When tetragonal CrLaSiN (P4/nmm) is calculated with r2SCAN, the volume is 16.9 Å³/atom.
We ran HSE06 on trigonal Ba2Fe5O11B (P3) and found that its volume is 13.1 Å³/atom.
When BaAgBS3 (P-6) is calculated with r2SCAN, the volume is 27.1 Å³/atom.
We ran r2SCAN+D4 on hexagonal copper(I) bromide (P6_222) and found that its volume is 20.3 Å³/atom. As measured, CuBr (F-43m) has a volume of 23.09 Å³/atom (diffraction).
We ran r2SCAN+U on orthorhombic RhNi2LiO4 (Cmmm) and found that its volume is 9.3 Å³/atom.
When beta-FeP4 (C2/c) is calculated with PBE, the volume is 14.7 Å³/atom. As measured, it has a volume of 14.55 Å³/atom (diffraction).
We ran r2SCAN on BeSe (P63/mmc) and found that its volume is 14.8 Å³/atom.
We ran r2SCAN+D4 on triclinic SCl3BF4 (P-1) and found that its volume is 17.9 Å³/atom.